According to optB88-vdW, Ca2PdAu3In2 (P3m1) (remark: doubtful: it includes the strain energy of another functional's geometry) has a formation energy of -0.7 eV/atom.

At the HSE12s level, C6H2Cl2O4 (No. 14) shows a calculated smallest direct gap of 1.853 eV.

According to vdW-DF-cx, the Mn-Pd-In-Sn compound Mn2Pd4InSn (No. 166) (NSP calculation) has a calculated band gap of 0.0 eV.

According to CAM-B3LYP, monoclinic TaBiBa2O6 (uniaxial strain ε = +1.5% along [001]) has a calculated band gap of 6.3 eV. In experiments on TaBiBa2O6 (R-3), the band gap is 3.2 eV (film, 40 nm, optical absorption).

At the Stillinger-Weber (force field) level, HgZnSSe (No. 156) (remark: without LO-TO splitting) shows a highest zone-center phonon frequency of 408 cm-1.

At the SevenNet-l3i5 (machine-learned potential) level, the Ti-Cr-Ir compound TiCrIr6 (No. 123) (remark: without LO-TO splitting) shows a highest zone-center phonon frequency of 252 cm-1.

According to GGA-PBEsol, MgSe2 (magnesium selenide) (No. 15) has a bulk modulus of 43 GPa.

According to SevenNet-0 (machine-learned potential), VHfTaS6 (vanadium hafnium tantalum sulfide) (No. 148) (R-3 ordering, 100% unlike pairs) (remark: doubtful: it includes the strain energy of another functional's geometry) has a formation energy of -1.1 eV/atom.

According to GGA-PBEsol, ScInAl2N4 (scandium indium aluminum nitride) (No. 65) has a volume of 10 Å³/atom.

At the PBEsol+DMFT level, Ti6CoS2 (titanium cobalt sulfide) (No. 189) (+5.4% [0001]/[1-100] shear strain) shows a largest lasting moment of a d shell in the paramagnet of 0.161 μB, a largest instantaneous moment of a d shell of 1.630 μB and a mass enhancement of the quasiparticles of 1.219.

According to HSE, KAg2PCl6 (R3) (+2% biaxial strain in the (0001) plane) has a volume of 32 Å³/atom.

At the PET-OMat-S (machine-learned potential) level, the Zr-Nb-Mn compound Zr2NbMn2 (No. 71) shows a lowest optical phonon at the zone centre (negative if imaginary) of 85.92 cm⁻¹.

At the HSE level, TiRh4Zn2Ge (titanium rhodium zinc germanide) (No. 123) ((001) in-plane biaxial strain of +2%) shows a density of states within about 0.2 eV of the Fermi level of 0.241 states/eV per atom and a mean in-plane stress, positive in tension of 4.374 GPa.

According to HSE, K3Ag3SbAs (R3m) has a volume of 30 Å³/atom.

According to LDA, anosovite-type tantalum(V) nitride (+6.75% [001]/[010] shear strain) has a hole mass (harmonic mean over directions) of 0.579 m_e.

At the GGA-PBEsol level, the Ta-Ag-Ga compound TaAgGa2 (No. 123) (remark: without LO-TO splitting) shows a highest zone-center phonon frequency of 214 cm-1.